GGA-PBEsol gives Ta2Si2CGe3 (space group No. 35) (external pressure of 4 GPa) a DOS within ~0.4 eV of E_F of 0.401 states/eV per atom. r²SCAN gives HfTaNbC3 (space group P3m1) a DOS within ~0.4 eV of E_F of 0.266 states/eV per atom. r²SCAN gives In4AuNi7 (space group No. 10) ([100]–[010] shear strain: +1.5%) a DOS within ~0.4 eV of E_F of 0.665 states/eV per atom, an E_strained − E_unstrained of 0.385 meV per atom and a tangential stress of 0.545 GPa. SCAN predicts that ZrTiGe2 (space group Pmma) has a DOS within ~0.4 eV of E_F of 0.457 states/eV per atom. GGA-PBE gives AlTa3C2 MAX phase a DOS within ~0.4 eV of E_F of 0.195 states/eV per atom. optB88-vdW predicts that Pt2NbSi3 (space group No. 26) has a DOS within ~0.4 eV of E_F of 0.314 states/eV per atom. GGA-PBEsol predicts that Ni9PtFeMn (space group No. 99) ((110) plane strained biaxially by -0.8%) has a DOS within ~0.4 eV of E_F of 1.102 states/eV per atom, a spin polarisation of the electronic states near the Fermi level of -36.93 %, a maximum atom-resolved spin moment of 3.100 μB, an E_strained − E_unstrained of 2.239 meV per atom and an average in-plane stress (σ_xx + σ_yy)/2 (tensile > 0) of -3.595 GPa. SCAN gives Re4S3Se3Te2 (space group No. 6) a DOS within ~0.4 eV of E_F of 0.260 states/eV per atom. r²SCAN predicts that Hf5C5O2 (space group No. 12) has a DOS within ~0.4 eV of E_F of 0.131 states/eV per atom. revPBE predicts that hexagonal Laves phase Fe2Ta has a DOS within ~0.4 eV of E_F of 1.222 states/eV per atom, a spin polarisation of the electronic states near the Fermi level of -9.78 % and a maximum atom-resolved spin moment of 1.559 μB. WC predicts that VLaLiAs2 (space group No. 47) (ferromagnetic (010) planes stacked antiferromagnetically) has a DOS within ~0.4 eV of E_F of 0.423 states/eV per atom and a maximum atom-resolved spin moment of 2.280 μB. TPSS gives Pt2Co3Si10 (space group No. 139) ((100) plane strained biaxially by -1%) a DOS within ~0.4 eV of E_F of 0.227 states/eV per atom. r²SCAN gives Al2AgCo (space group No. 123) (spin-paired calculation) a DOS within ~0.4 eV of E_F of 0.452 states/eV per atom and an E − E(FM start) of 121.1 meV per Co atom. DFT-LDA gives Al6Ni5Pd (space group No. 12) a DOS within ~0.4 eV of E_F of 0.404 states/eV per atom. TPSS gives Ni5Pt (space group No. 65) (FM) a DOS within ~0.4 eV of E_F of 1.423 states/eV per atom, a spin polarisation of the electronic states near the Fermi level of -62.95 % and a maximum atom-resolved spin moment of 0.709 μB. DFT-LDA predicts that Zr4As5P3 (space group Pm) (+0.75% shear strain between [010] and [100]) has a DOS within ~0.4 eV of E_F of 0.188 states/eV per atom, an E_strained − E_unstrained of 0.377 meV per atom and a tangential stress of 0.911 GPa. rev-vdW-DF2 gives MoZr3Se4Te4 (space group No. 156) (at the lattice parameters of W3MoSe4Te4) (remark: doubtful) a DOS within ~0.4 eV of E_F of 0.600 states/eV per atom. DFT-LDA gives Mo3WTa4N8 (space group No. 12) ((010) plane strained biaxially by +0.75%) a DOS within ~0.4 eV of E_F of 0.407 states/eV per atom. DFT-LDA gives FeMgO2 (space group No. 47) (+1% biaxial (001) strain at constant perpendicular cell length) (remark: doubtful) a DOS within ~0.4 eV of E_F of 0.702 states/eV per atom. DFT-LDA gives MoTa3S7Se (space group No. 156) (remark: doubtful) a DOS within ~0.4 eV of E_F of 0.463 states/eV per atom. GGA-PBE gives NbTaTiN3 (space group No. 25) (under uniaxial strain of +2% in the [001] direction) a DOS within ~0.4 eV of E_F of 0.431 states/eV per atom. r²SCAN gives MnWO4 (space group Cmmm) (spins ferromagnetic) a DOS within ~0.4 eV of E_F of 0.242 states/eV per atom, a spin polarisation of the electronic states near the Fermi level of 55.61 % and a maximum atom-resolved spin moment of 3.587 μB. In experiments on MnWO4 (P2/c), the ordered moment is 4.6 μB (for Mn, at a low temperature, by neutron powder diffraction, on a polycrystal). AM05 gives HfHgGa (space group P-6m2) a DOS within ~0.4 eV of E_F of 0.429 states/eV per atom. WC gives W2NbTaS4Se4 (space group No. 187) ((0001) plane strained biaxially by -1.6%) a DOS within ~0.4 eV of E_F of 0.389 states/eV per atom.